Computed values

We ran MACE-MPA-0 (machine-learned potential) on cubic SnTiO3 in Pm-3m and found that its polycrystalline longitudinal sound velocity is 7.082 km s⁻¹, its polycrystalline transverse sound velocity is 3.680 km s⁻¹ and its Debye temperature ΘD from the average sound velocity is 531.6 K.
When face-centered cubic nickel is calculated with MEAM (force field), the polycrystalline longitudinal sound velocity is 5.912 km s⁻¹, the polycrystalline transverse sound velocity is 3.229 km s⁻¹ and the Debye temperature ΘD from the average sound velocity is 483.4 K. In experiments on Ni (Fm-3m), the longitudinal speed of sound is 5814 m/s, or 5.814 km/s (polycrystal, hard), the transverse speed of sound is 3080 m/s (fcc) and the Debye temperature is 450 K (low-temperature value).
We ran EAM (force field) on PtAu7 in Fm-3m and found that its polycrystalline longitudinal sound velocity is 3.238 km s⁻¹, its polycrystalline transverse sound velocity is 1.205 km s⁻¹ and its Debye temperature ΘD from the average sound velocity is 159.2 K.
We ran LDA on YHg in R-3m and found that its polycrystalline longitudinal sound velocity is 3.333 km s⁻¹, its polycrystalline transverse sound velocity is 1.623 km s⁻¹ and its Debye temperature ΘD from the average sound velocity is 183.8 K.
When Cs2PtH6 in Fm-3m is calculated with MACE-MPA-0 (machine-learned potential), the polycrystalline longitudinal sound velocity is 2.579 km s⁻¹, the polycrystalline transverse sound velocity is 1.359 km s⁻¹ and the Debye temperature ΘD from the average sound velocity is 166.6 K.
We ran PBEsol on rock-salt mercuric telluride in Fm-3m (NaCl-type starting structure) and found that its polycrystalline longitudinal sound velocity is 2.926 km s⁻¹, its polycrystalline transverse sound velocity is 1.402 km s⁻¹ and its Debye temperature ΘD from the average sound velocity is 156.2 K. When HgTe (F-43m) is measured, the longitudinal speed of sound is 2.76 km/s (298 K). When HgTe (zinc blende, F-43m) is measured, the Debye temperature is 142 K (from elastic constants).
When YCu in Pm-3m is calculated with PET-OMat-S (machine-learned potential), the polycrystalline longitudinal sound velocity is 4.350 km s⁻¹, the polycrystalline transverse sound velocity is 2.356 km s⁻¹ and the Debye temperature ΘD from the average sound velocity is 284.1 K. When YCu (Pnma) is measured, the Debye temperature is 260 K (calorimetric, calorimetry 2-80 K).
When rock-salt strontium monotelluride is calculated with PET-OMat-S (machine-learned potential), the polycrystalline longitudinal sound velocity is 3.591 km s⁻¹, the polycrystalline transverse sound velocity is 2.072 km s⁻¹ and the Debye temperature ΘD from the average sound velocity is 203.7 K.